| Compound | Space group | System | Method | Remark | LDA equilibrium volume [Å³/atom] | LDA formation energy [eV/atom] | experiment |
|---|---|---|---|---|---|---|---|
| monoclinic CuGe2As3 | #9 | compare: mixture | DFT (LDA) | - | 21.22 | -0.014 | - |
| orthorhombic TbPdAs (terbium palladium arsenide) | #62 | compare: elements | DFT (LDA) | 4f levels left out | 18.15 | -1.266 | - |
| Sc4Bi3Se | Cmmm | compare: mixture | DFT (LDA) | - | 23.75 | -0.990 | - |
| hexagonal Zr4SiC3 | #194 | compare: mixture | DFT (LDA) | - | 14.05 | -0.909 | - |
| alpha-trizinc bis(orthophosphate) | - | compare: elements | DFT (LDA) | - | 12.03 | -2.218 | volume = 12.80 Å³/atom (diffraction); Zn3(PO4)2 (phase not stated): formation enthalpy = -2892 kJ/mol (298 K) |
| Zr2AlC MAX phase | P63/mmc | compare: mixture | DFT (LDA) | - | 16.66 | -0.703 | - |
| tetragonal intermetallic MgHfPd | #129 | compare: mixture | DFT (LDA) | - | 17.47 | -0.551 | - |
| RhCu2Ga7 | P4/mnc | compare: mixture | DFT (LDA) | - | 14.69 | -0.240 | - |
| SrGeTeO6 | P312 | compare: elements | DFT (LDA) | - | 13.06 | -2.126 | volume = 13.34 Å³/atom (diffraction) |
| orthorhombic Nb3SiC | #63 | compare: mixture | DFT (LDA) | - | 13.89 | -0.703 | - |
| orthorhombic ZrTa2B4 (zirconium tantalum boride) | #71 | compare: mixture | DFT (LDA) | - | 10.43 | -0.935 | - |
| CaNiIn4 | Cmcm | compare: mixture | DFT (LDA) | - | 20.95 | -0.381 | volume = 22.13 Å³/atom (diffraction) |